Calculated properties

ZrNbCN (P4/mmm, #123), 1 + 1 superlattice | PET-OMAD-S (machine-learned potential) | formation energy: -1.16 eV atom⁻¹
C15 HfFe2 (Fd-3m, #227) | PBE | formation energy: -0.35 eV atom⁻¹
NbMoSe2S2 (P3m1, #156), 4 + 4 superlattice | LDA (remark: doubtful: it includes the strain energy of another functional's geometry) | formation energy: -0.94 eV atom⁻¹
Sc2AlN3 (Immm, #71) | LDA (remark: doubtful: it includes the strain energy of another functional's geometry) | formation energy: -2.04 eV atom⁻¹
ScVSi2 (Pmn21) | LDA (remark: doubtful: it includes the strain energy of another functional's geometry) | formation energy: -0.66 eV atom⁻¹
MnCoAs (F-43m, #216) | PBE | formation energy: -0.18 eV atom⁻¹
cubic potassium tantalate | PBEsol | formation energy: -2.76 eV atom⁻¹; vs observed: formation enthalpy -1408 kJ/mol, or -2.919 eV/atom (perovskite, powder, calorimetry)
Ti4Ta2AlCrC4 (P-3m1), 2 + 2 superlattice | PBEsol | formation energy: -0.63 eV atom⁻¹
ordered KSn0.5Ge0.5Sb (P3m1, #156), 2 + 2 superlattice | PBEsol | formation energy: -0.28 eV atom⁻¹
H2CaCdO2Cl2 (P3m1, #156), 3 + 3 superlattice | PBE | formation energy: -1.62 eV atom⁻¹
CrNi3 (Pmmn, #59) | AM05 (remark: not the ground state; doubtful) | formation energy: -0.03 eV atom⁻¹
YAl2N3 (P-3m1, #164) | PBEsol | formation energy: -1.33 eV atom⁻¹